Computed values

Lu2Ni2Al (Immm), (013) surface, no spin
functional: r²SCAN+rVV10
vacuum work function: 3.65 eV

Sc1 Sn1 Zr1 (#194)
functional: r2SCAN meta-GGA
weighted surface energy of the Wulff shape: 1.31 J/m²
surface area fraction of the dominant form on the equilibrium crystal shape: 43 %
flatness of the equilibrium crystal habit: 1
elongation of the Wulff shape: 1.03
equilibrium morphology sphericity: 0.94
formation energy ΔE_f for a 5 nm crystallite: -0.353 eV/atom

Al1 As1 O3(0001) slab (#148)
functional: r²SCAN+rVV10
depth of the conduction band minimum below the vacuum level in semilocal DFT: 1.74 eV
semilocal ionisation potential IP = E_vac − E_V: 5.94 eV

B4 Hf1 V1 (#191)
functional: phonons alone in r²SCAN, at 300 K
r2SCAN electron mean free path at 300 K: 11.5 nm

La11 Lu1 O48 Y12(010) slab (#8)
functional: r2SCAN meta-GGA
surface energy: 1.13 J/m²

In1 Ni16 O32 Ti7 (#215)
functional: HSE06 hybrid DFT
calculated E_gap: 0.00 eV

Al1 N3 Ti4(10-10) slab (#194)
functional: RPBE
ΔE_Cl (RPBE): -1.818 eV

TbCrO3 (Pnma)
functional: HSE06 hybrid DFT
remark: 4f moments left out
maximum magnetic moment on an individual atom: 2.40 μ_B
saturation magnetisation μ_0M_s: 0.00 T
magnetic energy difference ΔE = E_other − E_FM (lowest-energy other order): -30 meV per magnetic atom
experiment: ordered moment = 8.38 μB (for Tb, neutron diffraction)

C3 Hf1 Ti2 (#71)
functional: r2SCAN meta-GGA
hydrogen adsorption energy calculated with the r²SCAN functional: -0.72 eV
energy of adsorption of OH (r²SCAN meta-GGA): -0.379 eV
r²SCAN adsorption energy difference ΔE_H − ΔE_OH: -0.34 eV

As1 Rh3 Y1(001) slab (#107)
functional: the study of adsorption in HSE06 (starting from r²SCAN's structures)
hybrid-DFT (HSE06) adsorption energy for *H: -0.935 eV

Ca4LaTe5 (I4/mmm)
functional: r²SCAN+rVV10
fully quasi-harmonic mean linear thermal expansivity at T = 300 K computed with r2SCAN: 14.2 ppm/°C
fraction of the positive contribution to thermal expansion canceled by modes with negative Grüneisen parameters at 300 K (r2SCAN): 1 %

Au1 In31 S16 Sn16 (#1)
functional: r²SCAN+rVV10
mass density: 5.27 g/cm^3
energy relative to competing phases: 108 meV per atom
energy of cohesion: 3.25 eV/atom